Calculated properties

La2Zn6Sn3 (space group P-62m) | PET-OMat-S (machine-learned potential) | atomic volume 22.4 Å³ per atom
Cd3SeTe2 (space group Cm) | Stillinger-Weber (force field) | atomic volume 31.8 Å³ per atom
PbSb2O6-type calcium metaantimonate | PBEsol | atomic volume 13.4 Å³ per atom; vs experiment: volume 13.27 Å³/atom (294 K, diffraction)
orthorhombic PdRb₂Te₂ (space group Immm) | LDA | atomic volume 32.4 Å³ per atom
triclinic ordered PbAl₀.₅Ga₁.₅O₄ (space group P1) | PBEsol | atomic volume 14.8 Å³ per atom
double perovskite La₂MgO₆Ti | SevenNet-0 (machine-learned potential) | atomic volume 12.5 Å³ per atom; vs experiment: volume 12.10 Å³/atom (diffraction)
hcp Fe (space group P63/mmc) | SevenNet-l3i5 (machine-learned potential) | atomic volume 10.3 Å³ per atom; vs experiment: Fe (Im-3m): volume 11.84 Å³/atom (diffraction)
SnS (space group Pnma) | PBE | atomic volume 26.0 Å³ per atom; vs experiment: volume 24.31 Å³/atom (diffraction)
rhombohedral ordered Cd₀.₂₅Zn₀.₇₅S₀.₇₅Se₀.₂₅ (space group R3m) | r2SCAN+rVV10 | atomic volume 21.5 Å³ per atom
beta-Ge3N4 (space group P63/m) | PET-OMat-S (machine-learned potential) | atomic volume 12.7 Å³ per atom
MgH2WO5 (space group P-1) | PET-OMAD-S (machine-learned potential) | atomic volume 11.9 Å³ per atom
monoclinic ordered AlAs₀.₂P₀.₈ (space group Cm) | PET-OMAD-S (machine-learned potential) | atomic volume 20.9 Å³ per atom
cubic perovskite barium zirconate | rigid-ion Morse (force field) | atomic volume 14.8 Å³ per atom; vs experiment: volume 14.73 Å³/atom (diffraction)
cubic CoNi (space group Fd3̄m) | EAM (force field) | atomic volume 11.0 Å³ per atom
cubic Bi₄GdLa₃Pt₄ (space group P4̄3m) | r2SCAN | atomic volume 27.3 Å³ per atom
orthorhombic C₂Hf₂N₃NbTi₂ (space group Imm2) | PBEsol | atomic volume 10.7 Å³ per atom